Computed values

| compound | space group | case | experiment | functional | remark | result |
|---|---|---|---|---|---|---|
| BiBrCdS2 | C2/m, no. 12 | - | - | rMS-RPBEl | - | calculated Eg^dir 1.983 eV |
| H6KRhSr | F-43m, no. 216 | +3% (110) biaxial strain | - | DFT-r2SCAN | - | mass density 3.253 g/cm^3; mean distance to the closest neighbouring atom 1.895 Å; minimum distance from K to its nearest neighbors 2.709 Å; distance from K to its farthest first-shell neighbor 2.829 Å; out-of-plane strain ε⊥ for the (110) orientation -1.885 % |
| CLaMo2Si2 | P4/mmm, no. 123 | - | - | DFT-HSE06 | - | density of states N(E) averaged over approximately EF ± 0.2 eV 0.343 states/eV per atom; Voigt–Reuss–Hill shear modulus 116.8 GPa; VRH-averaged elastic modulus E 289.1 GPa; elastic tensor component C11 416.5 GPa; elastic tensor component C12 101.5 GPa; elastic tensor component C13 80.62 GPa |
| RuB2-type osmium diboride | - | -2% (001) biaxial strain | unstrained OsB2 (Pmmn): volume 9.18 Å³/atom (diffraction) | PET-OMat-S (machine-learned potential) | - | cell volume per atom 9.0 Å³/atom |
| Sr3CaMg6Ga2 | R3m | - | - | SCAN | doubtful: it includes the strain energy of another functional's geometry | ΔH_mix relative to Ca2Mg3Ga (R-3m) and Sr2Mg3Ga (R-3m) 2.754 meV atom⁻¹ |
| Y3PdAg2 | P-3m1 | on the lattice of Y3PdZn2 | - | WC | - | calculated E_gap 0.00 eV |
| MgCd2S3 | I-4m2 | +1.5% uniaxial strain along [001] | - | DFT-HSE06 | - | calculated Eg^dir 2.741 eV |
| Ca4Ga4O13Sc2 | I-42m, no. 121 | - | - | SevenNet-l3i5 (machine-learned potential) | - | aggregate shear-wave velocity VS 2.714 km s⁻¹; θD from elastic constants 354.1 K |